According to HSE06@PBE, a 2D sheet of CsF (cesium fluoride) has a valence band maximum below the vacuum level of 6.79 eV.

According to GGA-PBEsol, Mg3Zn2CdSe6 (P31m, no. 157) has a bulk modulus B0 of 53 GPa.

At the r2SCAN meta-GGA level, Sr2TiRuO6 (I4/m, no. 87) shows a volume of 12.1 Å^3/atom.

At the GGA-PBE level, Zn6SSe5 (Cm, no. 8) shows a D_calc of 4.937 g/cm³, a mean NN distance of 2.440 Å, a lattice parameter a of 14.89 Å, a b-axis length of 4.014 Å, a c-axis length of 9.574 Å and a β angle of the conventional unit cell of 105.7 °.

According to GGA-PBEsol, Pt6HgSn (R-3m, no. 166) has an average DOS within approximately ±0.2 eV of the Fermi level of 0.524 states/eV per atom.

According to WC, Cs2CuAsBr6 (P4/mmm) has a volume of 30.0 Å^3/atom.

At the GGA-PBE level, Ta3WC4 (C2/m, no. 12) (C2/m ordering, 46% unlike pairs) shows a volume of 11.0 Å^3/atom.

At the PBE+D3 level, ordered In0.5Al0.5As0.5Sb0.5 (R3m, no. 160) (remark: doubtful) shows an average DOS within approximately ±0.2 eV of the Fermi level of 0.046 states/eV per atom.

According to r²SCAN+rVV10, a sheet of CeTe3 (+2% biaxial strain in its plane) has a highest spin magnetic moment among all atomic sites of 0.831 μ_B.

As measured, Cs2NaInF6 (Fm-3m) has a density of 4.87 g/cm³ (K2NaCrF6 type, X-ray density) and a = 8.905 Å (diffraction). According to GGA-PBE, elpasolite Cs2NaInF6 has a D_calc of 4.613 g/cm³, a mean NN distance of 2.370 Å, a lattice parameter a of 9.067 Å and a mean distance d_avg of the 6 nearest atoms from the In site of 2.125 Å.

Experimentally, ZnSnAs2 (I-42d) has a formation enthalpy of -58.6 kJ/mol. At the DFT-LDA level, ZnSnAs2 (zinc tin arsenide) (R3m, no. 160) shows an enthalpy of formation of -0.12 eV per atom.

According to HSE06@PBE, Mg4ZrSnO8 (P2/m, no. 10) (+4.5% equibiaxial strain in (001)) has a calculated smallest valence-to-conduction band gap at the same k-point of 4.659 eV.

According to CHGNet 0.3.0 (machine-learned potential), InGaTe2 (I4/mcm) (+2.4% biaxial strain in the (001) plane) (remark: without LO-TO splitting) has a highest-frequency Γ mode without LO–TO splitting of 158 cm-1.

At the RPBE level, LiInO2 (lithium indium oxide) (I41/amd, no. 141) shows an average electron effective mass of 0.27 mₑ.

At the DFT-LDA level, BaGeF4 (P4/nmm, no. 129) shows a reciprocal of the direction-averaged inverse hole effective mass of 2.058 mₑ.

According to GGA-PBEsol, LaScNb2O8 (I-4, no. 82) (-3% strain applied along the [001] axis) has a reciprocal of the direction-averaged inverse hole effective mass of 1.666 mₑ, an energy difference ΔE with respect to the unstrained lattice of 5.740 meV per atom and a longitudinal stress in uniaxial tension (+) or compression (−) of -4.867 GPa.

At the revPBE+D3(BJ) level, Ca4NSbBr2 (I-4m2, no. 119) (under an applied pressure of 4 GPa) (remark: doubtful) shows a reciprocal of the direction-averaged inverse hole effective mass of 0.825 mₑ.

According to GGA-PBEsol, HfZrCN (P2/m, no. 10) (-1.5% strain applied along the [001] axis) has a lattice parameter a of 5.634 Å, a b-axis length of 3.251 Å, a c-axis length of 5.535 Å, a D_calc of 10.27 g/cm³, a mean NN distance of 2.274 Å and a distance from nitrogen to the closest atom in its first coordination shell of 2.283 Å.

According to r2SCAN meta-GGA, Na3F2Cl (C2/c, no. 15) has a total energy with respect to the Immm-ordered phase of -1.638 meV per atom.

At the SevenNet-0 (machine-learned potential) level, Ru2Co3Al5 (P-6m2, no. 187) shows an enthalpy of formation of 0.00 eV per atom.

According to GGA-PBEsol, Co2ZnSn (P4/mmm) (spins alternating (001) planes) has a net magnetization of 0.00 Bohr magnetons per atom.

At the HSE06 hybrid DFT level, a 2D sheet of As2O3 (arsenic trioxide) shows an electron affinity of 1.78 eV.

According to GGA-PBE, Nb6Fe6CuZn16 (Fm-3m, no. 225) has a volume of 14.5 Å^3/atom.

At the PBE+D3 level, Li2PbSn (P4/mmm, no. 123) shows a volume of 20.7 Å^3/atom.

At the RPBE+D3 level, Sr3SbCl3 (Pm-3m, no. 221) shows an average electron effective mass of 0.42 mₑ.

Measurements on YGa2 (P6/mmm) find a volume of 21.05 Å³/atom (diffraction). According to GGA-PBE, YGa2 (P6/mmm) has a volume of 21.3 Å^3/atom.

At the GGA-PBE level, ordered Zr0.5Ti0.5GeSi (F222, no. 22) (+0.75% equibiaxial strain in (001)) shows a lattice parameter a of 5.108 Å, a b-axis length of 8.751 Å, a c-axis length of 8.919 Å, a D_calc of 5.673 g/cm³, a mean NN distance of 2.660 Å and a distance from silicon to the closest atom in its first coordination shell of 2.649 Å.

At the PET-MAD-S 1.6 (machine-learned potential) level, NaAsF4 (Cmmm, no. 65) shows an enthalpy of formation of -2.35 eV per atom.

At the r2SCAN meta-GGA level, NbO2 (niobium dioxide) (I41/a, no. 88) (-2.4% strain applied along the [001] axis) shows a calculated smallest valence-to-conduction band gap at the same k-point of 0.811 eV.

According to r²SCAN+rVV10, NbW3Se8 (Imm2, no. 44) (remark: doubtful) has an average DOS within approximately ±0.4 eV of the Fermi level of 0.248 states/eV per atom.

At the GGA-PBEsol level, MgLaAlO4 (I4mm, no. 107) shows a reciprocal of the direction-averaged inverse hole effective mass of 1.998 mₑ.

At the RPBE level, SnHfSiO6 (P2221) (P2221 order with 100% unlike pairs) (remark: doubtful: it includes the strain energy of another functional's geometry) shows a total energy with respect to the P2-ordered phase of 0.951 meV per atom.